Mg4NiZn3 (P4/mmm) by DFT-HSE06 -> theoretical band-gap energy 0.00 eV
Na2YBiO4 (P2/m) by OFR2 -> theoretical smallest direct gap 2.433 eV
Br6Cu2Te (R-3, #148) by PET-OMat-S+D3(BJ) (machine-learned potential) -> cell volume per atom 27.5 Å3/atom
wurtzite BN by DFT-r2SCAN -> cell volume per atom 5.9 Å3/atom; vs measured: BN (F-43m): volume = 5.91 Å³/atom (diffraction)
Mo2Nb (Fd-3m, #227) by DFT-HSE06 -> cell volume per atom 16.9 Å3/atom
CdGa2Se4 (P-42m) by DFT-HSE06 -> enthalpy of formation -0.73 eV atom⁻¹
Ca2O6ScTa (P4/mmm, #123) by MACE-MPA-0 (machine-learned potential) -> minimum optical phonon frequency ω_min at the Γ point (imaginary modes negative) -221.3 cm^-1
AgCaISe (R-3m, #166) by HSE06+D3 -> minimum optical phonon frequency ω_min at the Γ point (imaginary modes negative) 28.86 cm^-1
BeZnS2 (R3m) by DFT-HSE06 -> theoretical band-gap energy 3.90 eV
Rb2ScSe4Y (P2/m, #10), +1.2% strain applied along the [001] axis by AM05 -> cell volume per atom 28.9 Å3/atom
GeSi3Sn2 (I-4m2, #119), +2% biaxial strain parallel to (001) by DFT-HSE06 -> theoretical smallest direct gap 0.558 eV
Ir3Mn (P4/mmm, #123), +2.25% (110) biaxial strain, out-of-plane dimension fixed by MS1 (remark: not the ground state) -> net spin moment 0.00 μB/atom
Rh3NiAl2 (P4/mmm) by DFT-r2SCAN -> cell volume per atom 13.0 Å3/atom
Co2FeSb (I4/mmm, #139), -1.5% biaxial strain parallel to (001) by DFT-PBEsol -> cell volume per atom 12.5 Å3/atom
CuGa2LaMg (I-4m2, #119) by DFT-r2SCAN -> cell volume per atom 20.4 Å3/atom
SSe3SiSn (P3m1, #156) by r2SCAN+D3(BJ) -> electron effective mass m* 0.36 m₀
Hf3SnO8 (I-42m) by mBEEF -> cell volume per atom 11.1 Å3/atom
scheelite GeO4Zr, pressurized to 10 GPa by DFT-PBEsol -> K_0 267 GPa; vs measured: GeO4Zr (I41/a) at ambient pressure: bulk modulus = 238 GPa
FeLiO3 (R-3, #148) by DFT-PBEsol -> electron effective mass m* 2.65 m₀
1T-Se2Ti, +3.6% strain applied along the [11-20] axis by vdW-DF3-opt2 -> electronic density of states near the Fermi level (within about 0.2 eV) 0.310 states/eV per atom, average band velocity magnitude at E_F 3.272 10⁵ m/s, total energy per atom referenced to zero strain 8.871 meV/atom, applied uniaxial stress (σ > 0 for tension) 3.613 GPa
AgBa2FO2 (R-3m, #166) by DFT-r2SCAN -> enthalpy of formation -2.48 eV atom⁻¹
AlTe (R3m, #160) by r2SCAN+D3(BJ) -> a-axis lattice constant 4.077 Å, c lattice constant 26.04 Å, mass density 4.108 g cm⁻³, average nearest-neighbor distance 2.613 Å, smallest first-neighbour distance of aluminum 2.554 Å, first-shell Al bond distance (max.) 2.672 Å
MgNTi3 (Pm-3m, #221) by DFT-r2SCAN -> electronic density of states near the Fermi level (within about 0.2 eV) 0.603 states/eV per atom, directionally averaged bare plasma frequency 3.240 eV, ρ × λ (directional average) 15.04 10⁻¹⁶ Ω m²
BNi2 (I4/mcm, #140), +2% (001) biaxial strain, out-of-plane dimension fixed by DFT-PBEsol -> minimum optical phonon frequency ω_min at the Γ point (imaginary modes negative) 140.0 cm^-1